Calculated properties

ZrAs2 (Pnma), Ge substituting for As (7-fold site), 6.25% Ge by PBE -> lattice parameter along the a axis 6.810 Å, b-axis length 3.717 Å, lattice parameter c 9.159 Å, mean dopant–neighbour distance over the 7 closest atoms 2.871 Å, volume change per atom -0.213 %
cubic VPtSi (No. 216) by SCAN -> net magnetic moment μ 0.33 μ_B/atom
rhombohedral Y3ScO6 (No. 146), Ca_{Y} (site 1 of 3), sublattice concentration 1/9 by LDA -> net magnetic moment of the simulation cell (spin only) 1 μB, maximum local spin moment 0.124 μB
monoclinic WGeSn(100) surface (No. 12), thickness t = 17.3 Å by PBEsol -> vacuum work function 4.43 eV
cubic CdO (No. 225), Cu_{i}[0], in the oxygen-rich limit, using a cell of 32 atoms by PBE -> E_f 2.47 eV
H2CdO2, V_{O}[0] in a sheet, simulation box of 35 atoms by r²SCAN -> thickness excluding van der Waals radii 4.189 Å, average displacement of first-nearest-neighbor atoms away from the defect site -1.219 Å, largest host-atom relaxation distance 1.219 Å
Mg2Fe2Cl2I5Br, sheet by r²SCAN -> formation energy from the elements -1.13 eV per atom
A15 Mo3Ga by r²SCAN -> lattice parameter along the a axis 4.947 Å [experiment: a = 4.943 Å (β-W type)]
rutile MnO2(001) surface, thickness t = 5.7 Å by PBEsol (remark: not the ground state) -> net magnetic moment μ 1.00 μ_B/atom
rhombohedral BiAs (No. 160), V_{As}[0], simulation box of 32 atoms by r²SCAN -> average displacement of first-nearest-neighbor atoms away from the defect site -0.152 Å, largest host-atom relaxation distance 0.153 Å
vacancy-ordered double perovskite Rb2TeCl6 (Fm-3m), (111) surface, 18.3 Å film by LDA -> electron affinity χ 3.70 eV
trigonal ordered Sn0.25Si0.75 (No. 156) by r²SCAN (remark: doubtful: the gap is so narrow that the bands may be crossed or inverted) -> calculated min. direct gap 0.365 eV
TaMnGe4 (C2/m), (100) surface, 16.3 Å film by PBE -> vacuum work function 4.57 eV
2H-WS2 (No. 194), 2D sheet, 2 monolayers by HSE06@PBE -> calculated E_gap 1.97 eV [experiment: WS2 (single layer 1H, P63/mmc): band gap 2.4 eV (monolayer, film)]
double perovskite Sr2MgWO6 (No. 87) by PET-OMAD-S+D3(BJ) (machine-learned potential) -> volume per atom 12.0 Å^3/atom
monoclinic Ba3LaAs2 (No. 12), Cd_{As}, sublattice concentration 1/10 by PBEsol -> substitution energy 2.79 eV
hexagonal Y2In (No. 194) by PW91 -> calculated E_gap 0.00 eV
Ni2ZnCu (Fm-3m) by PET-OMat-S (machine-learned potential) -> volume per atom 11.6 Å^3/atom
hcp Ni(10-10) surface, thickness t = 6.4 Å by vdW-DF-cx -> vacuum work function 4.85 eV [experiment: Ni (Fm-3m): work function 5.2 eV]
rhombohedral Y2CoAgBi2 (No. 160), La_{Y} (next to 1 Co), sublattice concentration 1/8 by PBEsol -> lattice parameter along the a axis 4.667 Å, lattice parameter c 22.76 Å, mean dopant–nearest-neighbour distance 2.542 Å, volume change per atom 1.353 %
trigonal Ta3Nb3C2N (No. 143), S_{C} (site 2 of 2), 16.7% S-doped by PBEsol -> N(E) within ~0.4 eV of EF 0.357 states/eV per atom
trigonal SnSi5C6 (No. 156) by PBE -> formation energy from the elements 0.00 eV per atom
TaWS4 (P-6m2), Nb substituting for Ta, 1 in 4 by r2SCAN+D3(BJ) -> N(E) within ~0.4 eV of EF 0.327 states/eV per atom
tetragonal HfO2(100) surface, thickness t = 5.4 Å by PBE -> electron affinity χ 2.21 eV [experiment: HfO2 (phase not stated): electron affinity 2.7 eV]
tetragonal Ir2Pd(100) surface (No. 139), thickness t = 6.9 Å by PBEsol (remark: doubtful: it includes the strain energy of another functional's geometry) -> surface energy 2.87 J/m²
hexagonal BN (No. 187), 2D sheet, 1-layer by PBE0@PBE -> calculated E_gap 6.33 eV [experiment: BN (P-6m2): optical gap 6.1 eV (film, 1 layer, 10 K, deep-UV reflectance and photoluminescence)]
In2Se5, sheet by PBEsol -> ionization potential (IP) 5.41 eV
orthorhombic Ag2PdSn(100) surface (No. 31), thickness t = 4.7 Å by PET-MAD-S 1.6 (machine-learned potential) -> surface energy 0.82 J/m²
Al3Sn (I4/mmm), (100) surface, 6.4 Å film by PBE -> vacuum work function 3.98 eV
tetragonal VTaO4(100) surface (No. 119), thickness t = 3.9 Å by PBEsol -> vacuum work function 4.59 eV
SrH2, thin film exposing the (111) face, approximately 10 Å thick by HSE06 -> ionization potential (IP) 4.76 eV
M'-type YTaO4, La_{Y}, sublattice concentration 1/4 by PBEsol -> lattice parameter along the a axis 5.148 Å, b-axis length 5.493 Å, lattice parameter c 5.334 Å, mean dopant–neighbour distance over the 8 closest atoms 2.449 Å, volume change per atom 3.094 %